Simulation summary

[PBE] MgZn (P63/mmc), -1.2% uniaxial strain along [0001]: unit cell dimension a = 5.320 angstrom, length of lattice vector c = 8.876 angstrom, ρ_calc = 4.108 g/cm³, average nearest-neighbor distance ⟨d_NN⟩ = 2.782 angstrom, distance from zinc to the closest atom in its first coordination shell = 2.573 angstrom, longest Zn bond length in the first coordination shell = 2.746 angstrom
[PBE] LuY₂Ni₂ (Pnnm): net spin moment = 0.00 μB/atom
[GW (G₀W₀@PBE)] gallium mononitride, +4.5% equibiaxial strain in (0001), other strain components zero: computed E_g = 1.65 eV; vs experiment: unstrained GaN (P63mc): band gap = 3.39 eV (bulk)
[PBE+U] GdLaCo4Ni6 (Pmmm): net spin moment = 0.05 μB/atom
[PBEsol] AlVN2H (P-6m2), +1% biaxial strain in the (0001) plane: electronic DOS in a window of about ±0.2 eV centered on the Fermi energy = 0.249 states/eV per atom, spin polarisation of the electronic states near the Fermi level = -40.10 %, maximum local spin moment = 0.700 μ_B, E_strain = 2.303 meV per atom, mean in-plane stress σ_∥ (positive = tensile) = 4.443 GPa
[PBE0@PBE] Li₄AlTaO₆ (Amm2), ε_biax = +3% in the (100) plane: computed E_g = 5.91 eV
[PBE+U] Cs2Rb4Co2O5 (P42/mnm): unit cell dimension a = 7.071 angstrom, length of lattice vector c = 12.34 angstrom
[PBE] wurtzite zinc telluride (P6₃mc): volume per atom = 29.5 Å3/atom; vs experiment: volume = 27.59 Å³/atom (diffraction)